1. KCuZrS3 (Cmcm, No. 63): HSE06 calculated E_gap 1.49 eV [expt.: band gap 1.4 eV (powder, diffuse reflectance)]
2. BaSn3S4 (Pm): HSE06+D3 net spin moment 0.00 Bohr magnetons per atom
3. PbSn (F-43m, No. 216): r²SCAN+rVV10 volumetric mass density 7.14 g/cc, E_compound − E_competing phases 161 meV per atom, energy of cohesion 3.12 eV per atom, density of states at the Fermi energy 0.14 per eV per atom
4. TiTa2C3 (Immm), (103) surface: r2SCAN r²SCAN ΔE_ads(F) -1.462 eV
5. Rh2Al5 (P63/mmc, No. 194): r2SCAN ΔHf -0.80 eV per atom
6. Hf6Os7Al16 (Fm-3m), (110) surface: r2SCAN surface energy 2.01 J m-2
7. Mn2VO3(PO4) (Cm, No. 8): r²SCAN+U bulk modulus K 93 GPa
8. BaSrInNbO6 (F-43m), (100) surface: r2SCAN surface energy 1.14 J m-2